Calculated properties

## MgSiO3 (Cm), -0.75% biaxial strain in the (100) plane
PBEsol results
volume: 10.0 Å^3/atom
measured: unstrained MgSiO3 (Pbca): volume 10.42 Å³/atom (diffraction)

## Au
PBE results
volume: 18.2 Å^3/atom
measured: volume 16.96 Å³/atom (diffraction)